RS-DDH gives Zn4MgS3Te2 (space group Imm2) a theoretical minimum direct band gap of 2.261 eV.
GAM predicts that LiO (lithium peroxide) (space group C2/m) (-2.4% uniaxial strain parallel to [010]) has a theoretical minimum direct band gap of 2.901 eV. As measured, unstrained LiO (P63/mmc) has an optical gap of 3.0 eV (powder, 295 K, UV/Vis diffuse reflectance).
HSE12s+SOC predicts that Ga2AlB2P5 (space group R3m) (P = 1.5 GPa) has a theoretical minimum direct band gap of 1.957 eV.
PBEsol predicts that Ca2CdTe2S (space group Immm) has a theoretical minimum direct band gap of 1.462 eV.
HSE06 gives Sn2BeMgP2As2 (space group P1) (+2% equibiaxial strain in (001)) a theoretical minimum direct band gap of 1.432 eV, an E(ε) − E(0) of 5.608 meV/atom and a direction-averaged in-plane stress σip (positive for tension) of 1.874 GPa.
HSE06 predicts that Ba5Ta4O15 (space group P-3m1) (+1% biaxial strain in the (0001) plane) has a theoretical minimum direct band gap of 4.489 eV.
GW (G0W0 from r2SCAN) predicts that Bi2Mg2Sr (space group I4/mmm) (-2% equibiaxial strain in (001)) has a theoretical minimum direct band gap of 0.933 eV.
GW (G0W0 from PBEsol) predicts that InNbO4 (space group Cmmm) has a theoretical minimum direct band gap of 3.556 eV.
PBEsol gives Al2GaScN4 (space group Pm) (P = 16 GPa) a theoretical minimum direct band gap of 3.394 eV.
HSE03 gives CdCu2GeTe4 (space group I-42m) a theoretical minimum direct band gap of 0.528 eV.
r²SCAN gives MgLiNaTe2 (space group I-4m2) a theoretical minimum direct band gap of 2.561 eV.
DD-RSH-CAM gives Cd2SnO4 (space group Pbam) (+1.5% uniaxial strain along [001]) a theoretical minimum direct band gap of 3.124 eV.
DD-RSH-CAM+SOC gives ZnCd3Te3S (space group Pmm2) (+2% [001] uniaxial strain, lateral dimensions fixed) a theoretical minimum direct band gap of 1.311 eV.
GW (G0W0 from r2SCAN) gives Mg2SSe (space group I-42d) a theoretical minimum direct band gap of 4.817 eV.
r²SCAN gives In3Sc2YSe6 (space group C2/m) a theoretical minimum direct band gap of 1.002 eV.
HSE06 predicts that GaNaBr3 (space group C2/m) has a theoretical minimum direct band gap of 4.283 eV.
GFN1-xTB (tight binding) gives B7P2As3Sb2 (space group R3m) (+1.2% equibiaxial strain in (11-20)) a theoretical minimum direct band gap of 1.058 eV.
RS-DDH gives orthorhombic Sb2Se3 (space group Pnma) (-3% biaxial strain in the (100) plane, other dimensions held) a theoretical minimum direct band gap of 1.224 eV. Experimentally, unstrained Sb2Se3 (Pnma) has a smallest direct gap of 1.22 eV.
M05 predicts that Sr2BN2Cl (space group R-3m) (at the lattice parameters of Sr2BN2Br) has a theoretical minimum direct band gap of 5.128 eV.
PBEsol+D3 predicts that Mg5SeTe4 (space group I-4m2) (-3% equibiaxial strain in (001)) has a theoretical minimum direct band gap of 2.289 eV.
PBEsol predicts that Zn2SnMg2Te5 (space group Imm2) (at the lattice parameters of Cd2SnZn2Te5) has a theoretical minimum direct band gap of 1.343 eV.
HSE06 predicts that bct Si (space group I4/mmm) has a theoretical minimum direct band gap of 0.954 eV. Experimentally, Si (Fd-3m) has a smallest direct gap of 3.4 eV (298 K, at Γ).
HSE06 predicts that Cd2KBO3BrCl (space group R3) has a theoretical minimum direct band gap of 4.719 eV.
M06-SX predicts that Li2CdZnSb2 (space group R3m) has a theoretical minimum direct band gap of 1.109 eV.
PBEsol gives Zn2BeHgS2Se2 (space group P2) (shear strain of +3% between the [001] and [010] directions) a theoretical minimum direct band gap of 1.067 eV.
rev-vdW-DF2 predicts that Lu2O3 (lutetium(III) oxide) (space group C2/m) has a theoretical minimum direct band gap of 3.726 eV. Experiment gives Lu2O3 (Ia-3) a band gap of 5.5 eV.
evGW@r2SCAN predicts that CdMgO2 (space group R3m) (P = 8 GPa) has a theoretical minimum direct band gap of 2.856 eV.
SOGGA11-X gives Sn2PbZnP3Sb (space group P1) a theoretical minimum direct band gap of 2.532 eV.
HSE12s gives PtBa2Se (space group R-3m) a theoretical minimum direct band gap of 2.063 eV.
HSE06 gives In3GaAs4 (space group P-4m2) (+1.5% biaxial strain in the (110) plane) a theoretical minimum direct band gap of 0.362 eV. Measurements on unstrained In0.75Ga0.25As (alloy, F-43m) find a band gap of 0.57 eV (12 K, band-to-band photoluminescence peak).
B3PW91 predicts that LuCuO2 (space group R-3m) has a theoretical minimum direct band gap of 4.528 eV.
HSE06 predicts that Zn4BeS4Te (space group R3m) (-3.6% uniaxial strain parallel to [11-20]) has a theoretical minimum direct band gap of 0.818 eV, an E(ε) − E(0) of 7.770 meV/atom and a uniaxial tensile stress (negative in compression) of -3.447 GPa.